Computed values

PET-OMat-S (machine-learned potential) predicts that orthorhombic Cs<sub>2</sub>Ni<sub>3</sub>Se<sub>4</sub> (Fmmm, no. 69) has an energy of formation of -0.66 eV per atom.

PBE+D3(BJ) predicts that trigonal Al<sub>4</sub>SeS<sub>3</sub> (P3m1, no. 156) has a lattice constant a of 3.589 Å and a lattice constant c of 15.89 Å.

PBE gives a (11-20) film of Ge<sub>3</sub>C (approximately 7 Å thick, with Sn on the outermost Ge sites) an ionization potential of 4.18 eV.

PET-OMat-S (machine-learned potential) gives triclinic Al<sub>3</sub>InB<sub>2</sub>N<sub>6</sub> (P1, no. 1) a shear modulus (Hill average) of 137.3 GPa, a Young's modulus (Hill average) of 339.9 GPa, a highest zone-centre vibration of the computed cell of 900.1 cm⁻¹, an energy of mixing from AlInN2 and AlBN2 in the Cm structure of 50.23 meV/atom, a Poisson's ratio (Hill average) of 0.238 and a longitudinal speed of sound in a polycrystal of 9.544 km/s.

PBE gives the (0001) face of β-germanium nitride (P6<sub>3</sub>/m, no. 176) (6.2 Å thick) an ionization potential of 6.22 eV.

HSE06 gives the (001) face of rock salt strontium sulfide (12.1 Å thick) a theoretical smallest direct gap of 3.552 eV. In experiments on bulk SrS (NaCl type, Fm-3m), the smallest direct gap is 4.83 eV (single crystal, 2 K, direct gap at X point).

PET-OMat-S (machine-learned potential) gives substitutional Au in hcp copper (P6<sub>3</sub>/mmc, no. 194) (substitution level 1/36) a substitution energy of -0.02 eV.

PBEsol predicts that wurtzite BeO (P63mc) has a theoretical smallest direct gap of 7.469 eV. When it is measured, the band gap is 10.6 eV.

HSE06@PBE gives the (010) face of M'-yttrium tantalate (16.6 Å thick) a theoretical smallest direct gap of 6.191 eV. In the lab, bulk YTaO4 (C2/c) shows a band gap of 5.0 eV (transmittance).

PBE predicts that a neutral H vacancy defect in tetragonal divanadium hydride (V<sub>2</sub>H) (I4<sub>1</sub>/amd, no. 141) (supercell of 24 atoms, under vanadium-rich conditions) (remark: doubtful: it includes the strain energy of another functional's geometry) has a defect formation energy of 0.15 eV.

PBE predicts that Li4SO3 (P3m1) has a highest zone-centre vibration of the computed cell of 740.3 cm⁻¹.

PBE predicts that the (110) face of face-centered cubic cobalt (15.0 Å thick) has a work function of 4.42 eV. Experimentally, Co (fcc, Fm-3m) has a work function of 5 eV.